According to DFT (PBE), rhombohedral Ni₄GeSi₃ (space group R3, no. 146) (-1.2% biaxial strain in the (0001) plane) has a strain along the (0001) plane normal of 1.360 %. At the DFT (PBEsol) level, tetragonal PtCuAl₄ intermetallic (space group P4/mmm, no. 123) shows a mean atomic volume of 16.6 Å³/atom. According to SevenNet-l3i5 (machine-learned potential), TiSiC2 (space group P63mc) has a lowest zone-center optical phonon frequency (negative if imaginary) of 87.63 cm-1. According to DFT-LDA, monoclinic lanthanum lutetium yttrium oxide (LaLuY₂O₆) (space group Pm, no. 6) (-3% uniaxial strain along [010]) (remark: doubtful) has a hole eff. mass (directional harmonic avg.) of 1.114 m_e. According to r2SCAN meta-GGA, Sr3P4 (space group Fdd2) (remark: doubtful) has a hole eff. mass (directional harmonic avg.) of 1.266 m_e. At the DFT (PBEsol) level, hexagonal lithium silver niobium oxide (Li₂AgNbO₄) (space group P6̄m2, no. 187) (at 12 GPa) shows a lattice constant a of 3.435 Å, a cell parameter along the c axis of 8.730 Å, a density ρ of 5.187 g cm⁻³, a ⟨d_NN⟩ of 1.959 Å, a smallest first-neighbour distance of oxygen of 1.879 Å and a longest center-to-vertex distance in the O coordination polyhedron of 2.044 Å. At the GFN1-xTB (tight binding) level, rhombohedral indium gallium nitride (InGa₄N₅) (space group R3m, no. 160) shows a lowest zone-center optical phonon frequency (negative if imaginary) of 53.01 cm-1. According to GFN1-xTB (tight binding), cubic Sn₃SiGe₄ (space group P4̄3m, no. 215) (-2.4% biaxial strain in the (001) plane) has a strain energy of 8.000 meV/atom and an average of the two in-plane principal stresses (tension taken as positive) of -2.023 GPa. At the DFT (PBE) level, monoclinic Ni₃Ag₃In₂ intermetallic (space group Pm, no. 6) shows a mean atomic volume of 16.0 Å³/atom. Measurements on unstrained CoNi3 (alloy, Fm-3m) find an ordered moment of 1.9 μB (for Co, neutron diffuse scattering). At the vdW-DF-cx level, orthorhombic CoNi₃ intermetallic (space group Cmmm, no. 65) (+1% biaxial strain in the (001) plane) shows a DOS within ~0.2 eV of E_F of 1.394 states/eV per atom, an average electron speed at the Fermi level of 2.420 10⁵ m/s, a spin polarization around the Fermi energy of -77.45 % and a maximum local spin moment of 1.659 μ_B. At the DFT (PBE) level, rhombohedral scandium gallium nitride (ScGaN₂) (space group R3̄m, no. 166) (+1.5% uniaxial strain along [0001]) shows a ⟨ε_⊥⟩ of -0.244 %. At the MS2 level, cubic Laves phase Mg₂La shows a DOS within ~0.2 eV of E_F of 0.884 states/eV per atom. Measurements on RuS2 (Pa-3) at ambient pressure find a volume of 14.72 Å³/atom (diffraction). According to PET-OMAD-S+D3(BJ) (machine-learned potential), pyrite-type RuS2 (space group Pa-3) (at 6 GPa) has a mean atomic volume of 13.7 Å³/atom. In experiments on SiC (F-43m), the bulk modulus is 218 GPa (3C, XRD). According to r2SCAN meta-GGA, beta-SiC has a B_0 of 227 GPa. Measurements on unstrained GeS2 (I-42d) find a = 5.48, c = 9.143 Å (diffraction). Measurements on unstrained GeS2 (orthorhombic, Fdd2) find a density of 2.94 g/cm³ (single crystal). According to DFT (PBE), tetragonal GeS₂ (space group I4̄2d, no. 122) (+3% uniaxial strain along [110]) has a lattice constant a of 5.882 Å, a cell parameter along the c axis of 8.950 Å, a density ρ of 2.934 g cm⁻³, a ⟨d_NN⟩ of 2.251 Å, a smallest first-neighbour distance of germanium of 2.251 Å and a longest center-to-vertex distance in the Ge coordination polyhedron of 2.252 Å. At the PET-OMAD-S (machine-learned potential) level, InGa3Al2P2As4 (space group P1) (P1 order with 36% unlike pairs) shows a formation energy per atom of -0.35 eV per atom. Experimentally, Ni2Ge (P63/mmc) has a = 3.934, c = 5.056 Å (B8_1). According to r2SCAN meta-GGA, hexagonal nickel germanide (Ni₂Ge) (space group P6₃/mmc, no. 194) has a lattice constant a of 3.980 Å, a cell parameter along the c axis of 5.035 Å, a density ρ of 9.135 g cm⁻³, a ⟨d_NN⟩ of 2.371 Å, a smallest first-neighbour distance of nickel of 2.298 Å and a longest center-to-vertex distance in the Ni coordination polyhedron of 2.620 Å. According to BLYP, Na6S5O (space group P31m) (-0.5% biaxial strain in the (0001) plane) has a mean atomic volume of 23.2 Å³/atom. At the SevenNet-l3i5 (machine-learned potential) level, trigonal magnesium cadmium zinc telluride (MgCdZnTe₃) (space group P3m1, no. 156) shows a mean atomic volume of 33.5 Å³/atom. According to DFT (PBE), In4GaSb5 (space group R3m) has a mean atomic volume of 35.2 Å³/atom. At the DFT (PBEsol) level, trigonal MnCoAsBr (space group P3m1, no. 156) (at 4 GPa) shows a DOS within ~0.2 eV of E_F of 0.691 states/eV per atom, an average electron speed at the Fermi level of 2.342 10⁵ m/s, a spin polarization around the Fermi energy of -22.23 % and a maximum local spin moment of 2.806 μ_B. According to DFT-LDA, TiWIrCu (space group P4mm) (remark: doubtful: it includes the strain energy of another functional's geometry) has a formation energy per atom of -0.08 eV per atom. At the r2SCAN meta-GGA level, trigonal Pt₂Au intermetallic (space group P3̄m1, no. 164) (on the lattice of Pt2Pd) shows a computed band gap E_g of 0.00 eV. According to WC, Ba2AsTaO6 (space group Fm-3m) has a computed band gap E_g of 2.22 eV.